First-principles data

HSE12+SOC gives Cs2ZrCl6 (P-3m1, #164) (+1.5% uniaxial strain along [1-100], other dimensions held) a theoretical smallest direct gap of 5.514 eV, an energy relative to the unstrained cell of 0.515 meV/atom and a uniaxial stress, positive in tension of 0.326 GPa. In experiments on Cs2ZrCl6 (Fm-3m), the optical gap is 4.77 eV (nanostructure, UV-visible absorption onset). HSE06 predicts that GaAl2As3 (Imm2, #44) (at 3 GPa) has a theoretical smallest direct gap of 2.423 eV. DD-RSH-CAM gives Mg2SSe (P-4m2) a theoretical smallest direct gap of 4.575 eV. rMGGAC gives MgZnO2 (Cmmm) (+1% biaxial strain in the (001) plane) a theoretical smallest direct gap of 2.720 eV. In the lab, MgZnO2 (alloy, P63mc) shows a band gap of 4.5 eV (film). M06 predicts that KYSe2 (P-3m1) has a theoretical smallest direct gap of 4.060 eV. HSE12 predicts that PbZn3Se3Te (R3m, #160) (on the lattice of CdZn3Se3Te) has a theoretical smallest direct gap of 2.054 eV. r2SCAN0 predicts that Al2NP (Pmn21) (+3% biaxial strain in the (001) plane) has a theoretical smallest direct gap of 1.926 eV. HSE06 gives Cd3ZnO4 (Pm, #6) (+5.4% shear strain between [001] and [010]) a theoretical smallest direct gap of 1.058 eV. Experimentally, unstrained Cd3ZnO4 (alloy, Fm-3m) has an optical gap of 2.8 eV. HSE06 gives Ba2HgO2Cl2 (C2/m, #12) (on the lattice of Sr2HgO2Cl2) a theoretical smallest direct gap of 5.486 eV. PBEsol predicts that LiLuNiSn (F-43m, #216) (+2% biaxial strain in the (001) plane) has a theoretical smallest direct gap of 0.880 eV. r2SCAN gives BeZnPbTe3 (Cc, #9) (on the lattice of BeZnCdTe3) a theoretical smallest direct gap of 1.257 eV. r2SCAN predicts that B2NP (P-4m2, #115) (+2.4% biaxial strain in the (110) plane) has a theoretical smallest direct gap of 1.544 eV. r2SCAN gives CsLuSeTe (R3m) a theoretical smallest direct gap of 2.082 eV. r2SCAN gives La2O2Se (I4/mmm, #139) a theoretical smallest direct gap of 3.016 eV. HSE06 gives ScAl5N6 (P31m, #157) a theoretical smallest direct gap of 5.252 eV and a hole mass (harmonic mean over directions) of 1.073 m_e. optB88-vdW gives wolframite-type GaNbO4 a theoretical smallest direct gap of 3.242 eV. HSE06 predicts that CuBiS2 (Pnma, #62) has a theoretical smallest direct gap of 1.479 eV. When it is measured, the band gap is 1.65 eV. r2SCAN+D4 gives orthorhombic LaGaO3 (+3% shear strain between [001] and [010]) a theoretical smallest direct gap of 4.562 eV. In experiments on unstrained LaGaO3 (orthorhombic perovskite, Pnma), the band gap is 4.4 eV. HSE06+D3 gives InGaSe2 (P3m1, #156) (+1.5% shear strain between [11-20] and [0001]) a theoretical smallest direct gap of 1.351 eV, an energy relative to the unstrained cell of 0.106 meV/atom and a shear stress of 0.083 GPa. HISS+SOC predicts that chalcopyrite ZnGeP2 (I-42d) has a theoretical smallest direct gap of 2.308 eV. As measured, ZnGeP2 (I-42d) has a smallest direct gap of 2.37 eV (chalcopyrite, 298 K). PBEsol gives Cs2RbRhCl6 (Fm-3m, #225) (+1.5% shear strain between [110] and [001]) a theoretical smallest direct gap of 1.736 eV. HISS+SOC predicts that Ta2O5 (C2/m, #12) (+2% biaxial strain in the (100) plane) has a theoretical smallest direct gap of 5.614 eV. In the lab, unstrained Ta2O5 (Amm2) shows a band gap of 4.0 eV (powder, diffuse reflectance). DD-r2SCANH gives alpha-N (Pa-3, #205) (at 1.5 GPa) a theoretical smallest direct gap of 13.97 eV. Measurements on N2 (Pa-3) find an optical gap of 8.5 eV (film, 6 K, VUV absorption). mTASK predicts that LN-type ZnTiO3 (-4.5% uniaxial strain along [0001], other dimensions held) has a theoretical smallest direct gap of 3.963 eV. Measurements on unstrained ZnTiO3 (R-3) find a band gap of 3.06 eV. HISS gives KNaPH (P3m1) a theoretical smallest direct gap of 2.522 eV, a hole mass (harmonic mean over directions) of 0.985 m_e, a shear modulus (Hill average) of 9.25 GPa, a Young's modulus (Hill average) of 23.80 GPa, an elastic constant C11 of 47.14 GPa and an elastic constant C12 of 19.24 GPa. r2SCAN0 gives wurtzite-stannite MgCu2SiS4 (+1.5% biaxial strain in the (001) plane, other dimensions held) a theoretical smallest direct gap of 3.943 eV. As measured, unstrained MgCu2SiS4 (Pmn21) has an optical gap of 3.2 eV (at an unstated temperature, by diffuse reflectance). PBEsol gives Ga3P2As (C2/m) a theoretical smallest direct gap of 0.919 eV. PBE0-1/3 gives LiO (C2/m, #12) (-1.2% uniaxial strain along [010]) a theoretical smallest direct gap of 6.834 eV. Experimentally, unstrained LiO (P63/mmc) has an optical gap of 3.0 eV (powder, 295 K, UV/Vis diffuse reflectance). N12 predicts that SiSe2 (P6322, #182) has a theoretical smallest direct gap of 0.611 eV. r2SCAN0 predicts that Ca4N2ClI (P-6m2, #187) (-3% uniaxial strain along [11-20]) has a theoretical smallest direct gap of 4.390 eV. r2SCAN0 predicts that Pb2CdSTe2 (P-3m1) has a theoretical smallest direct gap of 2.024 eV. HSE06 gives Li2Nb2Se3S (P3m1) (+3% uniaxial strain along [11-20], other dimensions held) a theoretical smallest direct gap of 1.328 eV, an energy relative to the unstrained cell of 8.098 meV/atom and a uniaxial stress, positive in tension of 4.830 GPa.